Computed values

| crystal | space group | system | functional | remark | result | measured |
|---|---|---|---|---|---|---|
| tetragonal KTiCuAs2 | I-4m2 | - | r²SCAN+rVV10 | - | formation energy -0.74 eV/atom | - |
| GdFeC2 | Amm2 | - | r²SCAN+rVV10 | - | volume 12.6 Å³/atom | - |
| tetragonal SrCa4Mg4In | P4/m | - | r²SCAN | - | formation energy -0.18 eV/atom | - |
| orthorhombic Pt2NiSi | Fmmm | - | r²SCAN | - | volume 13.3 Å³/atom | - |
| Li4IrO4 | I4/m | - | r²SCAN | - | largest atomic moment 1.27 μB; magnetisation 0.00 T; lead of parallel spins over the best other order -9 meV per magnetic atom | - |
| Pr4Mn3GeO12 | P-1 | - | r²SCAN+U | - | density 6.78 g/cm³; energy above competing phases -2 meV/atom | - |
| cubic CdMn3O4 | P-43m | - | r²SCAN+U | - | magnetic moment 0.00 μB/atom | - |
| cubic MgS | Pm-3n | - | PBE | - | formation energy -1.36 eV/atom | MgS (Fm-3m): formation enthalpy -346 kJ/mol (298.15 K) |
| tetragonal LiGdCl4 | I4_1/a | - | r²SCAN | - | magnetic moment 1.17 μB/atom | - |
| monoclinic CuSe2Br | P2_1/c | - | r²SCAN+D4 | - | magnetic moment 0.00 μB/atom | - |
| monoclinic Cs2Al2Sn3O10 | C2/m | - | r²SCAN | - | formation energy -2.21 eV/atom | - |
| monoclinic Tl2SnTe2 | Cm | - | HSE06 | - | theoretical band gap 0.66 eV | - |
| FeSbO4 | I41md | - | r²SCAN+U | - | density 6.03 g/cm³; energy above competing phases -80 meV/atom | FeSbO4 (rutile, P42/mnm): density 6 g/cm³ (powder) |
| cubic BiBO3 | P2_13 | - | HSE06 | - | theoretical least direct gap 5.46 eV; density 3.60 g/cm³ | - |
| tetragonal Hf5Co4Te2 | I4/mmm | - | r²SCAN+rVV10 | - | volume 18.8 Å³/atom | - |
| monoclinic NaFe2VS4 | Cm | double counting: following, kelvin: 600 | PBEsol+DMFT at 600 K | - | magnetic ions' share of the states at the poorer edge of the gap by DMFT, taken as 0 if there is no gap or a wide band sets it 58 % | - |
| monoclinic NaTl2VO4 | P2_1/m | - | r²SCAN+rVV10 | - | formation energy -1.92 eV/atom | - |
| BiMn2O5 | Pbam | - | r²SCAN+U | - | volume 11.7 Å³/atom | volume 11.59 Å³/atom (diffraction) |
| triclinic Tl3CdSbO5 | P-1 | - | r²SCAN+rVV10 | - | formation energy -1.21 eV/atom | - |
| monoclinic Pb2NiIrO6 | C2/m | - | r²SCAN | - | magnetic moment 0.00 μB/atom | - |
| tetragonal SmSiO2N | P4/mmm | - | PBE | - | bulk modulus 235 GPa | - |
| cubic GdURu6C2 | Fm-3m | - | r²SCAN | - | largest atomic moment 7.02 μB; magnetisation 0.64 T; size of the spin polarisation at Fermi level 42 %; lead of parallel spins over the best other order 7 meV per magnetic atom | - |
| cubic Pa3Ni20B6 | Fm-3m | - | r²SCAN | - | formation energy -0.39 eV/atom | - |
| monoclinic Ca2MnTcO6 | P2_1/m | - | r²SCAN+U | - | volume 11.1 Å³/atom | - |
| CsPrMo2O8 | Pccm | - | HSE06 | - | density 4.68 g/cm³; energy above competing phases -20 meV/atom | - |
| orthorhombic CsAlAs2S5 | C222_1 | - | r²SCAN+rVV10 | - | volume 30.2 Å³/atom | - |
| tetragonal CaBeSiO4 | I-4 | - | PBE | - | density 2.83 g/cm³; energy above competing phases 15 meV/atom; cohesive energy 6.16 eV/atom | - |
| trigonal TmPd5In3 | P3m1 | - | PBE | 4f moments left out | magnetic moment 0.00 μB/atom | - |
| monoclinic ReCl4 | C2 | - | r²SCAN+rVV10 | - | magnetic moment 0.00 μB/atom | - |
| hexagonal Ti2Pb2C | P6_3/mmc | - | PBE, from the elastic constants | - | longitudinal sound speed of a polycrystal 3.20 km/s; shear sound speed of a polycrystal 1.73 km/s; Debye temperature from the elastic constants 200 K | - |
| orthorhombic BiAuOS | Cmme | - | r²SCAN+rVV10 | - | magnetic moment 0.00 μB/atom | - |
| SrReRhSi2 | P4/nmm | - | r²SCAN | - | formation energy -0.61 eV/atom | - |